DFT results

Al<sub>2</sub>NiPt (P4/mmm), uniaxially strained by -0.8% along [001]
functional: DFT-HSE06
calculated band gap: 0.00 eV

Al<sub>2</sub>In<sub>2</sub>N<sub>7</sub>Sc<sub>3</sub> (R-3m), (0001) in-plane biaxial strain of +2%
functional: PBE0
calculated band gap: 2.48 eV

α-O<sub>4</sub>Sr<sub>2</sub>V (I4/mmm), (001) in-plane biaxial strain of +3%
functional: DFT-PBEsol
calculated band gap: 0.00 eV
experimental value: O4Sr2V (I4/mmm): band gap 0.2 eV (film, optical conductivity)

BaP<sub>2</sub>Ti (C2/m)
functional: HSEsol+SOC
calculated band gap: 0.00 eV

RhSiY (P4/nmm)
functional: HSE03
calculated band gap: 0.00 eV

C<sub>4</sub>Sn<sub>3</sub>Ti (P3m1)
functional: LC-ωPBE
calculated band gap: 5.99 eV

sodium tribromide (NaBr<sub>3</sub>) (P-1)
functional: DFT-HSE06
calculated band gap: 3.03 eV

As<sub>2</sub>Ga<sub>4</sub>NSb (I-42m)
functional: DFT-HSE06
calculated band gap: 0.98 eV

Ag<sub>3</sub>Bi<sub>2</sub>FrRb<sub>2</sub> (R-3m)
functional: B1WC
calculated band gap: 1.66 eV

Pb<sub>6</sub>SeTe<sub>5</sub> (C2/m)
functional: r2SCAN0
calculated band gap: 1.78 eV

barium pyrovanadate (Ba<sub>2</sub>V<sub>2</sub>O<sub>7</sub>) (C2/m)
functional: DFT-HSE06
calculated band gap: 4.89 eV
experimental value: Ba2V2O7 (P-1): band gap 3.09 eV (powder, UV-visible absorption edge)

AgBa<sub>2</sub>Cu<sub>3</sub>O<sub>4</sub> (C2/m), ε = +2% along [010], all other strain components zero
functional: DD-RSH-CAM+SOC
calculated band gap: 3.63 eV

AsSc<sub>2</sub> (P4/nmm)
functional: LDA (VWN)
calculated band gap: 0.00 eV

Sc6Bi2SbS3 (C2/m)
functional: DFT (LDA)
calculated band gap: 0.00 eV

BaMg<sub>3</sub>S<sub>4</sub> (P6<sub>3</sub>/mmc)
functional: GLLB-SC
calculated band gap: 3.72 eV

Au<sub>2</sub>MgMo (P4/mmm), keeping the MgMoIr<sub>2</sub> lattice
functional: HISS
calculated band gap: 0.00 eV